{"formula": "Hf2Hg", "sg": "I4/mmm", "xc": "r²SCAN", "remark": "the lattice has imaginary phonons at 295 K in one or more functionals", "a-axis length [Å]": 3.340, "c [Å]": 11.565, "experimental value": "a = 3.345, c = 11.496 Å"}
{"formula": "rutile SnO2", "sg": "P42/mnm", "case": "aluminum at the tin position", "xc": "r²SCAN", "Bader charge of the Al atom in charge state +1 [e]": 2.60, "Bader charge of the Al atom in charge state 0 [e]": 2.61, "Bader charge of the Al atom in charge state -1 [e]": 2.60}
{"formula": "4H-SiC", "case": "interstitial gold", "xc": "DD-RSH-CAM", "nearest-neighbour Au–C distance, charge state +1 [Å]": 1.96, "nearest-neighbour Au–C distance, charge state -1 [Å]": 2.06}
{"formula": "bixbyite In2O3 exposing an adsorbate-free (111) plane", "case": "surface In atom (bonded to 6 O; 1.1 Å below the surface's top heavy atom; one of 3 alike)", "xc": "r²SCAN on r²SCAN+rVV10 geometries", "net Bader charge of the indium atom in the ground state [e]": 1.92, "final-state Bader charge of In, including the core-hole charge [e]": 2.35}
{"formula": "silyl-transfer reaction SiF4 + SiH4 → SiH3SiF3 + HF in the gas phase", "xc": "transition-state theory with Eckart tunneling on ωB97M-V//ωB97X-D3(BJ)", "remark": "not checked against measurements", "high-pressure-limit log₁₀(reaction efficiency per collision) at 100 °C": -43.7, "high-pressure-limit log₁₀(reaction efficiency per collision) at 200 °C": -35.2, "high-pressure-limit log₁₀(reaction efficiency per collision) at 300 °C": -29.5, "high-pressure-limit log₁₀(reaction efficiency per collision) at 400 °C": -25.5}
{"formula": "a parallel bilayer of WSe2 sliding from AbA BcB to AbA CaC stacking", "case": "at +1% biaxial strain, sites lettered from the bottom, anions in capitals", "xc": "DFT-LDA", "remark": "not checked against measurements", "FK-model line energy of a shear stacking boundary [eV/nm]": 1.041, "line energy of a tensile domain wall in the Frenkel-Kontorova model [eV/nm]": 1.624, "tensile soliton width (Frenkel-Kontorova model) [nm]": 5.76}
{"formula": "short-circuited thin-film capacitor of (001)-oriented P4mm PbTiO3 contacted by the SrO planes of two SrRuO3(001) electrodes", "case": "17 cation planes thick, ending in TiO2, cubic perovskite SrRuO3 strained to fit the film, abrupt single-domain model, with Hf in place of all the outermost cations at its top interface, polarized away from the top interface", "xc": "PBEsol on r²SCAN+rVV10 geometries", "remark": "not checked against measurements; sensitive to spin; carriers spilled into the film in r2SCAN+rVV10, so barriers and fields reflect a pinned band edge, not the interface", "out-of-plane internal field E_int in the film (positive if parallel to the polarization) [MV/cm]": -3.4}
{"formula": "Rh(PF3)2 adsorbed on the Rh(211) surface", "xc": "rev-vdW-DF2", "remark": "this method missed its lab check; some starts fell apart, so it may be short-lived", "energy of formation from Rh(s), HF(g), PH3(g) and H2(g) [eV]": -5.91}
{"formula": "amorphous Al2O3 with 7.2 F per nm²", "case": "surface O atom (bonded to Al, and to B of the adsorbate; 0.3 Å above the adsorbate-free surface's top heavy atom) beside reacted BCl3 (split into BCl2 (on O) and Cl (on Al)), coverage 0.90 per nm²", "xc": "r²SCAN+rVV10", "remark": "one small patch, and a learned potential made the glass; the surface is metastable, as it has a lower form; other products may be lower", "bond length d(O-Al) [Å]": 1.72, "bond length between surface O and adsorbate B [Å]": 1.31}
{"formula": "the gas-phase reaction AlH2(OtBu) → AlH + tBuOH", "xc": "transition-state theory on ωB97M(2)//PBE0-D3(BJ)", "remark": "not checked against measurements", "log10 of the HPL rate constant k∞ in s⁻¹ at 200 °C": -19.4, "log10 of the HPL rate constant k∞ in s⁻¹ at 300 °C": -13.6, "log10 of the HPL rate constant k∞ in s⁻¹ at 400 °C": -9.6}
{"formula": "Ir ad-cluster of 6 atoms on Pt(111)", "case": "lowest-energy structure found, unreacted with the surface", "xc": "r²SCAN+rVV10", "remark": "this method missed its lab check; includes a change of the slab's own moment; the program warned about an electronic state", "per-atom dissociation energy of the supported cluster into isolated adatoms [eV]": 1.14, "energy required to detach a single atom from the cluster onto the bare surface as an isolated adatom [eV]": 1.72}
{"formula": "Si", "case": "nitrogen–zinc defect pair (N_Si–Zn_Si), charge -1, C3v symmetry, local vibrational mode: the only one, 2-fold degenerate", "xc": "r²SCAN", "harmonic frequency [cm⁻¹]": 631, "harmonic wavenumber for a supercell of 64 lattice sites with single-k-point sampling [cm⁻¹]": 624, "harmonic vibrational frequency with the defect's ¹⁴N replaced by ¹⁵N [cm⁻¹]": 615}
{"formula": "PtCl2(CO)2 + SiCl3 → PtCl(CO)2 + SiCl4 (abstraction, gas phase)", "xc": "ωB97X-D3(BJ)", "Pt Hirshfeld charge (first product) [e]": 0.23, "length of the new silicon–chlorine bond in the second reaction product [Å]": 2.02, "BO_Mayer(Si–Cl) of the new bond in product 2": 1.25, "q(Si) (Hirshfeld, second product) [e]": 0.34}
{"formula": "tetragonal polymorph of HfO2 (P42/nmc) with 12.5% of its cation sites taken by Ga and 12.5% by Nb", "case": "stress-free, Hf24Ga4Nb4O64 SQS supercell, one configuration", "xc": "DFT-LDA", "remark": "the same calculation in r2SCAN+rVV10 missed its lab check; the tetragonal cell is distorted, and is tetragonal only on average; the cell is held, and may deform if free; linear only in small fields", "εr^S (static, mean)": 43.1, "smallest principal value of εr^S (static)": 18.4, "intermediate principal component of the static permittivity tensor (clamped)": 31.1, "largest principal static εr at constant strain": 79.9}
{"formula": "free-standing wurtzite (P6_3mc) GaN(10-10) slab with 6 cation layers", "case": "2 by 1 cell, each surface having taken up 1 NH3 for every 33 Å²", "xc": "r²SCAN+rVV10", "remark": "not checked against measurements", "interlayer spacing between cation layers 1 and 2 (numbered from the surface, averaged over both faces) [Å]": 2.722, "interlayer spacing between cation layers 2 and 3 (numbered from the surface, averaged over both faces) [Å]": 2.750, "interlayer spacing between cation layers 3 and 4 (numbered from the surface, averaged over both faces) [Å]": 2.753}
{"formula": "amorphous In-Zn oxide (In:Zn = 1:2)", "case": "Zn atom (bonded to 4 O; 3.45 Å from the defect) at interstitial H (charge +1; as a hydroxyl; nearest metals Zn at 2.4 Å, Zn at 2.6 Å, Zn at 2.6 Å, In at 2.7 Å and In at 2.8 Å)", "xc": "r²SCAN", "remark": "such values missed their lab check; a learned potential made the glass", "⁶⁷Zn quadrupole coupling constant (C_Q) [MHz]": 22.0, "EFG asymmetry parameter η": 0.62}